Computed values

| Crystal | Symmetry | System | Method | Remark | Result | experimental value |
|---|---|---|---|---|---|---|
| zircon-type LuPO4 | - | at p = 6 GPa | r²SCAN+SOC | - | cell volume per atom 11.1 A^3/atom | LuPO4 (I41/amd) at ambient pressure: volume = 11.44 Å³/atom (298 K, diffraction) |
| ordered W0.5Mo0.5N | #156 | - | DFT (PBEsol) | - | elastic tensor component C13 249.0 GPa; elastic tensor component C33 678.4 GPa; elastic tensor component C44 50.14 GPa; isotropically averaged Drude plasma energy 5.197 eV; bare in-plane plasma frequency ω_p,ab 4.568 eV; free-carrier plasma energy in the c direction 6.268 eV | - |
| Sc2BiAsO6 | R3m | - | MACE-MPA-0 (machine-learned potential) | without LO-TO splitting | maximum zone-center phonon frequency (no LO-TO splitting) 700 cm^-1 | - |
| shirokshinite (K0.5Na0.5MgSi2O5F) | - | under uniaxial strain of -3% in the [100] direction | DFT (PBEsol) | - | frequency of the lowest Γ-point optical mode (negative values denote imaginary frequencies) 68.48 cm^-1; mean high-frequency relative permittivity 2.494; direction-averaged n(0) 1.579 | - |
| AlGeO3 | #162 | - | SCAN | - | m_h* (harmonic average over directions) 0.677 m_0 | - |
| ordered AlTe0.5Se0.5 | #187 | - | r²SCAN+D4 | - | formation energy from the elements -0.60 eV atom⁻¹ | - |
| RbReCl6 | #148 | - | DFT (r2SCAN) | - | a-axis length 9.349 angstrom; unit-cell edge length c 8.587 angstrom; density 3.713 g/cm^3; average nearest-neighbour interatomic distance 2.467 angstrom; shortest Rb–X distance (X in the first shell) 3.500 angstrom; longest Rb bond length in the first coordination shell 3.633 angstrom | - |
| cuprite Cu2O | - | - | mBJ | - | theoretical smallest direct gap 0.820 eV | band gap = 2.1 eV (298 K) |